We ran r²SCAN+rVV10 on TiPt3Sb5 [C2/m] and found that its formation enthalpy is -0.45 eV/atom. When MnVK2H6(210) [Fm-3m] is calculated with r²SCAN+rVV10, the surface energy is 0.84 J/m². When Co2B [Fddd] is calculated with r²SCAN, the volume is 8.6 A^3/atom. Experiment gives Co2B (I4/mcm) a volume of 8.85 Å³/atom (diffraction). We ran r²SCAN on BaB2C4 [Ama2] and found that its ρ is 3.69 g/cm³, its energy relative to competing phases is 1 meV per atom, its E_coh per atom is 6.71 eV/atom and its DOS at the Fermi level is 0.00 per eV per atom. We ran r²SCAN on FeMoC [Pna2_1] and found that its magnetic moment is 0.00 Bohr magnetons per atom. When VCrCoCaSe6 [P-1] is calculated with r²SCAN, the volume is 21.6 A^3/atom. When CoLaSr2O5 [C2] is calculated with r²SCAN+U, the formation enthalpy is -2.77 eV/atom. When CuCaLi3Te3 [I-4m2] is calculated with r²SCAN+rVV10, the shear modulus is 25 GPa and the Young's modulus is 62 GPa.